Simulation summary

According to r2SCAN-L, ZrHfSc₂N₄ in P4/mmm (superlattice period 1 + 1) has an atomic volume of 11.6 Å^3/atom. According to GGA-PBEsol, AlB2-type hafnium diboride has an atomic volume of 9.7 Å^3/atom. In the lab, it shows a volume of 9.90 Å³/atom (diffraction). At the GGA-PBEsol level, Cu2C2N2SeS in Pc (2 + 2 superlattice) shows an atomic volume of 17.8 Å^3/atom. At the rVV10 level, 1T-chromium ditelluride in P3̄m1 shows an atomic volume of 26.8 Å^3/atom. At the rMS-RPBEl level, NbVC2 in Pmmn (4 + 4 superlattice) shows an atomic volume of 10.2 Å^3/atom. At the GGA-PBEsol level, LaIr2AsSi in I4mm shows an atomic volume of 17.6 Å^3/atom. According to r2SCAN+rVV10, Ga₂AsP in Pmc2₁ (superlattice period 1 + 1) has an atomic volume of 21.2 Å^3/atom. According to MACE-MPA-0 (machine-learned potential), WNbB₄ in R3̄m (superlattice period 2 + 2) has an atomic volume of 9.6 Å^3/atom. According to GGA-PBEsol, CdZnCr₂Hf₄ in Pmmm (superlattice period 2 + 2) has an atomic volume of 17.5 Å^3/atom. According to PET-OMat-S (machine-learned potential), GaInCr₈ in P4/m (superlattice period 1 + 1) (remark: not the ground state) has an atomic volume of 12.7 Å^3/atom. According to rVV10, NbSeS in R3m (superlattice period 1 + 1) has an atomic volume of 21.4 Å^3/atom. According to r²SCAN, Ni₂TiGe₂ in I4/mmm has an atomic volume of 13.9 Å^3/atom.